DFT results

| Formula | Symmetry | System | Functional | Remark | Result | experiment |
|---|---|---|---|---|---|---|
| Zr5Al2C3 | R-3m | (0001) in-plane biaxial strain of +0.5% | DFT-LDA | - | DOS near E_F (about ±0.2 eV) 0.284 states/eV per atom | - |
| Ga6P2AsSb3 | Pm | -2.4% biaxial strain in the (001) plane | DFT (PBEsol) | - | atomic volume 24 Å^3/atom | - |
| epsilon-dititanium nitride | - | (001) in-plane biaxial strain of -1% | DFT (PBE) | - | DOS near E_F (about ±0.2 eV) 0.489 states/eV per atom; E_strained − E_unstrained 3.620 meV/atom; average in-plane normal stress (+ tensile, − compressive) -4.576 GPa | - |
| SbGa2AlN4 | P-42m | - | DFT (PBEsol) | - | crystal density 5.594 g/cm³; average nearest-neighbor distance ⟨d_NN⟩ 1.978 Å; cell parameter a 4.690 Å; length of lattice vector c 4.644 Å; mean Sb-site bond distance (CN = 4) 2.210 Å | - |
| LaFe5Ga | Pnma | - | DFT (PBE) | - | atomic volume 15 Å^3/atom | - |
| YSc2AlN4 | I-4m2 | +1.5% uniaxial deformation along [100] | DFT (PBE) | - | E_strained − E_unstrained 2.138 meV/atom; axial stress under uniaxial loading (tensile positive) 3.899 GPa | - |
| ordered Na0.5Li0.5C | Imm2 | (010) in-plane biaxial strain of +3%, no out-of-plane cell relaxation | PBE+D4 | - | calculated E_g^dir 3.733 eV | - |
| Ge3SSeTe | P3m1 | - | WC | - | calculated band gap E_g 0.4 eV | - |
| zinc-blende gallium(III) phosphide | F-43m | - | GFN1-xTB (tight binding) | - | shear modulus (VRH average) 39.62 GPa; Hill-averaged Young's modulus 99.69 GPa; C11 105.7 GPa; C12 50.20 GPa; C44 50.31 GPa; Poisson's ratio (Hill) 0.258 | shear modulus = 56.5 GPa, Young's modulus = 140 GPa, C11 = 140 GPa, C12 = 62.5 GPa (cubic, single crystal), C44 = 70.33 GPa (single crystal, 300 K), Poisson's ratio = 0.244 (isotropic average of measured elastic constants) |
| WTiCAl | R3m | - | DFT-LDA | - | calculated band gap E_g 0.0 eV | - |
| Bi2SeTe2 | Cm | - | DFT-LDA | - | calculated E_g^dir 0.351 eV | Bi2SeTe2 (R-3m): band gap = 0.3 eV (n-type) |
| InAlN2 | Cm | - | DFT (PBEsol) | - | atomic volume 13 Å^3/atom | - |
| LaCrTeO6 | P-31m | - | r2SCAN meta-GGA | - | DOS near E_F (about ±0.4 eV) 0.288 states/eV per atom; spin polarisation of the electronic states near the Fermi level 59.40 %; max. atomic spin moment m_s 2.387 μB; configurational energy (P-31c ordering taken as zero) 279.4 meV/atom | - |
| L12-ordered Au3Ag | - | - | PET-OMAD-S (machine-learned potential) | - | atomic volume 17 Å^3/atom | - |
| CdZnHf4O10 | Amm2 | - | MACE-MPA-0 (machine-learned potential) | - | lowest q = 0 optical phonon frequency ν_opt (minus sign if imaginary) 24.72 cm⁻¹ | - |
| BaS (barium sulphide) | P6_3/mmc | wurtzite starting geometry | RPBE | doubtful: it includes the strain energy of another functional's geometry | E − E_rocksalt 62.41 meV/atom | - |